Simulation summary

ordered In0.5Ga0.5As in #123 by r²SCAN => electronic DOS in a window of about ±0.2 eV centered on the Fermi energy 0.357 states/eV per atom, mean Fermi velocity ⟨v_F⟩ 9.078 10⁵ m/s
ε-InSe, -1.6% biaxial strain in the (0001) plane by HSE06@PBE => theoretical E_g 1.21 eV [lab value: unstrained InSe (P-6m2): band gap = 1.31 eV (4 K, near-band-edge photoluminescence peak)]
SnSi2 in #12, -1% uniaxial strain along [001] by GGA-PBE => mean atomic volume 25.0 Å³ per atom
alpha-Li3Sb by GW (G₀W₀@PBE) => theoretical E_g (direct) 2.575 eV [lab value: Li3Sb (Fm-3m): smallest direct gap = 3.1 eV (film, optical)]